Calculated properties

B1 ClLi, -2% biaxial strain in the (110) plane by DFT (LDA) => volume 14.9 Å³ per atom; vs observed: unstrained ClLi (Fm-3m): volume 17.00 Å³/atom (diffraction)
GeMgO2 (P4/nmm) by DFT (r2SCAN) (remark: doubtful: it includes the strain energy of another functional's geometry) => E_form -1.70 eV atom⁻¹